Computed values

- BN (P-6m2): DFT (LDA) bulk modulus 147 GPa [observed: BN (zinc blende, F-43m): bulk modulus = 400 GPa (Brillouin scattering)]
- GaIn (R-3m): DFT-PBE energy of formation 0.1 eV per atom
- PtRu (P4/mmm), biaxial ε∥ = +1.6%, (001) plane: PET-OMAD-S (machine-learned potential) volume 14 Å³ per atom
- SnGe (F-43m): rSCAN volume 29 Å³ per atom
- GaTlSeTe (P4mm), P = 8 GPa: DFT-PBEsol change in volume -15.07 %
- Ni4LuAs2 (P42/mnm): DFT-PBE energy of formation -0.6 eV per atom
- willemite-II Si3N4: PW91 (remark: doubtful) hole mass (harmonic mean over directions) 1.351 m_e
- Ga10Ru2Eu (Cmcm): PBE+U largest spin moment on one atom 6.710 μB
- AlW2N3 (Immm), P = 16 GPa: DFT-PBEsol longest distance from W to its first shell of neighbours 2.227 Å, change in volume -4.109 %
- HfTiCSi (R3m), +4.5% biaxial strain in the (0001) plane, other dimensions held: DFT-PBE density of states within about 0.2 eV of the Fermi level 0.514 states/eV per atom, mean Fermi velocity 4.237 10⁵ m/s, energy relative to the unstrained cell 55.28 meV/atom, mean in-plane stress, positive in tension 12.75 GPa
- Cu6TaTi (Pmm2), sheared by +2.4% between the [100] and [001] axes: EAM (force field) (remark: doubtful: it relaxed to a cell whose proportions differ from the given one's by over 8%) energy relative to the unstrained cell 0.674 meV/atom, shear stress 0.696 GPa
- AlB3N4 (Pmm2), P = 8 GPa: DFT-HSE06 calculated smallest direct gap 3.977 eV
- AlGa2InO6 (R3): PBEsol+D3(BJ) (remark: doubtful) hole mass (harmonic mean over directions) 1.580 m_e
- FeLiPO4 (Pnma), +1.5% [100] uniaxial strain: DFT-PBEsol (remark: not the ground state) largest spin moment on one atom 3.585 μB, energy relative to the unstrained cell 0.609 meV/atom, uniaxial stress, positive in tension 1.579 GPa [observed: unstrained FeLiPO4 (olivine, Pnma): ordered moment = 3.8 μB (for Fe, neutron diffraction)]
- HfZr3O8 (R-3m): SevenNet-0 (machine-learned potential) elastic constant C44 134.0 GPa, Poisson's ratio (Hill average) 0.316, longitudinal speed of sound in a polycrystal 7.074 km/s, transverse speed of sound in a polycrystal 3.670 km/s, elastic Debye temperature 545.8 K
- NiSn (Pnma): DFT-PBEsol density of states within about 0.2 eV of the Fermi level 0.283 states/eV per atom